First-principles data

| Crystal | Symmetry | System | Theory | Remark | Result | experiment |
|---|---|---|---|---|---|---|
| titanium(IV) oxide | Fd-3m | - | PBE0 | - | computed electronic band gap 5.68 eV | TiO2 (phase not stated): band gap = 3.1 eV (298 K) |
| WSiC2 | P-4m2 | - | DFT-LDA | - | near-Fermi-level density of states (DOS, window half-width ≈ 0.2 eV) 0.667 states/eV per atom; average vF 4.028 10⁵ m/s | - |
| LiPbBi | F-43m | - | revPBE | - | near-Fermi-level density of states (DOS, window half-width ≈ 0.2 eV) 0.224 states/eV per atom; average vF 4.341 10⁵ m/s | - |
| Bi2SbS3 | P-3m1 | P = 2 GPa | GGA-PBE | doubtful | density of states at the Fermi energy 0.560 states/eV per atom | - |
| Na2HgO2 | I4/mmm | - | PET-OMat-S (machine-learned potential) | - | cell volume per atom 16.1 Å³ per atom | volume = 15.58 Å³/atom (diffraction) |
| LiNbO3 | P21/c | +3% uniaxial strain along [010] | GGA-PBEsol | - | E_strained − E_unstrained 3.631 meV/atom; axial stress under uniaxial loading (tensile positive) 3.431 GPa | - |
| HGaO2 | Pmn21 | constrained to the HAlO2 lattice | GGA-PBE | - | bulk modulus 243 GPa | - |
| BaPdO2 | P4/mmm | - | GGA-PBEsol | - | formation enthalpy -1.62 eV atom⁻¹ | - |
| SiGe | P-3m1 | under biaxial strain of +4.5% in the (0001) plane, other dimensions fixed | Tersoff (force field) | - | lowest zone-centre optic mode frequency (negative when imaginary) 57.21 cm⁻¹ | - |
| Cd4SeS3 | Pm-3m | - | GGA-PBEsol | - | lattice parameter along the a axis 5.449 angstrom; volumetric mass density 6.411 g/cm^3; mean nearest-neighbour distance 2.725 angstrom | - |
| TiMoTe4 | - | 2D sheet, uniaxially strained by +2% along a shortest lattice vector, transverse dimensions unchanged | rev-vdW-DF2 | - | near-Fermi-level density of states (DOS, window half-width ≈ 0.2 eV) 0.747 states/eV per atom | - |
| Sn5C4Ge | R3m | under biaxial strain of +1.5% in the (0001) plane, other dimensions fixed | DFT-LDA | - | near-Fermi-level density of states (DOS, window half-width ≈ 0.2 eV) 0.176 states/eV per atom | - |
| Sr2HfTiO6 | P4/mmm | - | r²SCAN | - | formation enthalpy -3.52 eV atom⁻¹ | - |
| rhombohedral elemental antimony | R-3m | - | r²SCAN+D3(BJ) | doubtful: it includes the strain energy of another functional's geometry | total energy with respect to the Pm-3m structure -67.84 meV/atom | - |
| ScTi2BiO6 | R3 | constrained to the ScAl2BiO6 lattice | GGA-PBEsol | - | magnetic moment 0.15 μ_B/atom | - |
| Au4PbSnP4 | Amm2 | - | PET-OMat-S (machine-learned potential) | - | lowest zone-centre optic mode frequency (negative when imaginary) 13.51 cm⁻¹ | - |